DFT results

According to BEEF-vdW, orthorhombic P1 Pt1 Sr2 (space group Amm2, No. 38) has a volume per atom of 27.1 Å³ per atom.
According to DFT-PBEsol, Ba2Bi2O2S3 (space group C2/m) has a volume per atom of 24.0 Å³ per atom.
At the GFN1-xTB (tight binding) level, monoclinic In3 N4 Ti1 (space group Pm, No. 6) shows a volume per atom of 14.8 Å³ per atom.
At the DFT-HSE06 level, hexagonal dimanganese nitride (space group P6<sub>3</sub>/mmc, No. 194) (under 2 GPa pressure) shows a volume per atom of 8.4 Å³ per atom.
According to WC, tetragonal B2 N1 P1 (space group P-4m2, No. 115) (-1% equibiaxial strain in (001)) has a volume per atom of 8.5 Å³ per atom.
According to DFT-PBEsol, Zr6CSb (space group R-3) has a volume per atom of 20.3 Å³ per atom.
At the DFT-PBEsol level, NbVO5 (space group Pmn21) (+0.8% biaxial strain in the (001) plane) shows a volume per atom of 13.1 Å³ per atom.
At the DFT-r2SCAN level, SiSn (space group Pnnm) shows a volume per atom of 27.0 Å³ per atom.
At the AM05 level, orthorhombic La3 Sn2 Zn2 (space group Immm, No. 71) shows a volume per atom of 27.5 Å³ per atom.
At the HISS level, L21 TiCu<sub>2</sub>Al (-1.6% equibiaxial strain in (001)) shows a volume per atom of 13.3 Å³ per atom. In the lab, unstrained TiCu2Al (Fm-3m) shows a volume of 13.66 Å³/atom (diffraction).
At the SevenNet-l3i5 (machine-learned potential) level, Ag2Al2STe3 (space group C2) (at 1.5 GPa) shows a volume per atom of 27.9 Å³ per atom.
At the DFT-PBEsol level, ScBiO4 (space group P2/c) shows a volume per atom of 12.6 Å³ per atom.
At the DFT-HSE06 level, orthorhombic Ag1 Au1 Cu1 Te4 V1 (space group P222, No. 16) shows a volume per atom of 30.5 Å³ per atom.
According to DFT-r2SCAN, Ra2CdSeO6 (space group Fm-3m) has a volume per atom of 14.3 Å³ per atom.
At the DFT-r2SCAN level, trigonal Ca1 S5 Se3 Zn7 (space group P3m1, No. 156) shows a volume per atom of 21.9 Å³ per atom.
At the DFT-PBEsol level, Na2LaScSeS3 (space group Pm) (-1% biaxial strain in the (010) plane) shows a volume per atom of 22.7 Å³ per atom.
At the DFT-r2SCAN level, monoclinic Lu4 S4 Se1 Te1 (space group C2/m, No. 12) shows a volume per atom of 26.9 Å³ per atom.
According to DFT-r2SCAN, monoclinic Hg3 Mg1 S1 Se3 (space group Pm, No. 6) has a volume per atom of 27.8 Å³ per atom.
According to PBEsol+U, orthorhombic Bi1 O10 Ta1 V2 (space group Amm2, No. 38) has a volume per atom of 15.8 Å³ per atom.
At the DFT-PBEsol level, Zn3LaAl8 (space group P3m1) shows a volume per atom of 18.5 Å³ per atom.
According to PET-MAD-S 1.6 (machine-learned potential), orthorhombic Mo5 Ti3 (space group Fmmm, No. 69) has a volume per atom of 15.8 Å³ per atom.
At the DFT (LDA) level, BaZnCu (space group P-6m2) shows a volume per atom of 24.0 Å³ per atom.
According to revTPSS, rhombohedral mercuric sulfide (space group R3m, No. 160) has a volume per atom of 26.6 Å³ per atom. When HgS (F-43m) is measured, the volume is 25.05 Å³/atom (diffraction).
According to MACE-MPA-0 (machine-learned potential), YInO3 (space group R3c) has a volume per atom of 14.1 Å³ per atom. In the lab, YInO3 (P63cm) shows a volume of 13.86 Å³/atom (diffraction).
At the DFT (LDA) level, monoclinic Nb1 Se4 Ti1 (space group P2/m, No. 10) shows a volume per atom of 20.0 Å³ per atom.
According to r2SCAN+D3(BJ), cubic Cd1 La2 Si1 (space group Fm-3m, No. 225) has a volume per atom of 26.9 Å³ per atom.
According to DFT-PBEsol, Y2MnFe3Al4C2 (space group Fmmm) has a volume per atom of 13.4 Å³ per atom.
At the PET-OMAD-S (machine-learned potential) level, cubic Mg1 Pt2 Y1 (space group Fm-3m, No. 225) shows a volume per atom of 18.3 Å³ per atom.
According to DFT-PBEsol, rhombohedral Ga2 Pt2 Sc1 Zn2 (space group R-3m, No. 166) has a volume per atom of 16.0 Å³ per atom.
At the r2SCAN+rVV10 level, Ca2Ag2SeTeF2 (space group P4mm) shows a volume per atom of 19.2 Å³ per atom.
According to MACE-MPA-0 (machine-learned potential), rhombohedral Ag1 Au3 Zn4 (space group R-3m, No. 166) has a volume per atom of 16.1 Å³ per atom.
At the DFT-PBEsol level, hexagonal C1 W2 Zr1 (space group P6<sub>3</sub>/mmc, No. 194) shows a volume per atom of 14.7 Å³ per atom.